Computed values

vanadium indium gallium oxide V3InGa2O9 [P21] by r²SCAN => largest local magnetic moment (spin contribution) 1.900 μ_B
barium nickel silicide BaNi3Si [P4/nmm], constrained to the BaAu3Si lattice by HSE06 => largest local magnetic moment (spin contribution) 0.912 μ_B
MgBeMn4Se6 [P3m1] by HSE06 => largest local magnetic moment (spin contribution) 4.545 μ_B
manganese iron tin fluoride Mn3FeSn2F12 [C2] by LDA+U => largest local magnetic moment (spin contribution) 4.654 μ_B
Mg3MnO4 [Cmmm] by HSE06 (remark: not the ground state) => largest local magnetic moment (spin contribution) 4.401 μ_B
KNdO2 [R-3m], +1.5% biaxial strain in the (10-10) plane, other dimensions held by MS-PBEl => largest local magnetic moment (spin contribution) 2.657 μ_B
MoPO5 [C2/c] by HSE06 => largest local magnetic moment (spin contribution) 0.877 μ_B
Cs2CaMn2Te4 [C2/m], +1.6% biaxial strain in the (010) plane by r²SCAN => largest local magnetic moment (spin contribution) 4.319 μ_B, total energy per atom referenced to zero strain 2.197 meV per atom, average in-plane stress (tensile positive) 0.619 GPa
CoFCl [P21/m], spins up-up-down-down by B3PW91 => largest local magnetic moment (spin contribution) 2.669 μ_B, energy relative to the state initialized with parallel spins -4.336 meV per Co atom
IrIn2BiO8 [Cmmm], -1.6% biaxial strain in the (001) plane by r²SCAN => largest local magnetic moment (spin contribution) 1.145 μ_B, total energy per atom referenced to zero strain 6.133 meV per atom, average in-plane stress (tensile positive) -4.563 GPa
calcite-type iron borate, ε = +2% along [0001], all other strain components zero by r²SCAN+rVV10 => largest local magnetic moment (spin contribution) 4.115 μ_B; vs expt.: unstrained FeBO3 (R-3c): ordered moment 4.7 μB (for Fe, at 77 K)
radium molybdenum fluoride RaMoF6 [R-3m] by mBEEF => largest local magnetic moment (spin contribution) 1.772 μ_B
LaMn2Sn2N [Cmmm] by r²SCAN => largest local magnetic moment (spin contribution) 3.178 μ_B
Mn2GeCl6 [C2/m], constrained to the Mn2GeBr6 lattice by HSE06 => largest local magnetic moment (spin contribution) 4.594 μ_B
Zn4MnSe4Te [I-4] by PBEsol => largest local magnetic moment (spin contribution) 4.189 μ_B, MCA energy (positive for easy-axis anisotropy) 0.000 meV per atom, magnetocrystalline anisotropy energy density (positive for an easy axis) 0.001 MJ/m³, orbital magnetic moment of the most magnetic element 0.013 μ_B
nickel zirconium oxide NiZrO3 [R-3] by PBEsol => largest local magnetic moment (spin contribution) 1.559 μ_B
potassium silver manganese bromide K2AgMnBr6 [C2/m], spins antiparallel between neighbouring (001) planes by HSE06 => largest local magnetic moment (spin contribution) 4.200 μ_B
uranium tungsten boride UWB4 [Cmmm], ε_biax = +1% in the (001) plane by BLYP (remark: doubtful) => largest local magnetic moment (spin contribution) 0.846 μ_B
oxygen [P42/mnm], pressure: 8 GPa by SOGGA => largest local magnetic moment (spin contribution) 0.800 μ_B
Nb-Au-Ni compound NbAu6Ni [P4/mmm] by WC (remark: doubtful: a missing or small moment may come from starting with too little spin, or none) => largest local magnetic moment (spin contribution) 0.000 μ_B
MnAs2O6 [P-31m], parallel spin configuration by WC => largest local magnetic moment (spin contribution) 4.525 μ_B
CuMn2Co3O8 [R-3m] by PBE+U => largest local magnetic moment (spin contribution) 4.450 μ_B
TiVMo2O6 [R3], -1% uniaxial strain along [0001] by HSE06 (remark: doubtful) => largest local magnetic moment (spin contribution) 2.026 μ_B
YTiF6 [Fm-3m], +1% biaxial strain in the (110) plane by HSE06 => largest local magnetic moment (spin contribution) 0.906 μ_B
lithium chromium oxide Li3CrO8 [I-42m] by PBEsol => largest local magnetic moment (spin contribution) 1.042 μ_B, MCA energy (positive for easy-axis anisotropy) 0.001 meV per atom, magnetocrystalline anisotropy energy density (positive for an easy axis) 0.013 MJ/m³, orbital magnetic moment of the most magnetic element -0.024 μ_B
rhodium cobalt silicide Rh4CoSi2 [R-3m], 120° spin-spiral state by HSE12s => largest local magnetic moment (spin contribution) 2.417 μ_B
molybdenum thallium oxide MoTlO4 [Cmmm] by HSE06 => largest local magnetic moment (spin contribution) 0.908 μ_B
manganese bromide [P4/nbm] by LDA => largest local magnetic moment (spin contribution) 4.727 μ_B; vs expt.: MnBr2 (trigonal, P-3m1): ordered moment 5 μB (for Mn, 1.35 K)
Co7Nb6 μ phase, +2% strain applied along the [0001] axis by PBEsol (remark: doubtful) => largest local magnetic moment (spin contribution) 0.000 μ_B, degree of spin polarisation around EF -1.69 %
NiPb2O3F [P4/nmm] by PBEsol => largest local magnetic moment (spin contribution) 0.116 μ_B
β-manganese pyrovanadate, -2.4% biaxial (001) strain at constant perpendicular cell length by GAM => largest local magnetic moment (spin contribution) 4.475 μ_B; vs expt.: unstrained Mn2V2O7 (alpha, triclinic, P-1): ordered moment 5.19 μB (single crystal, for Mn, 4 K, single-crystal neutron diffraction refinement)
NiGaF6 [R-3], spins alternating (10-11) planes by PBEsol => largest local magnetic moment (spin contribution) 0.808 μ_B, total energy relative to the FM-initialised calculation -34.56 meV per Ni atom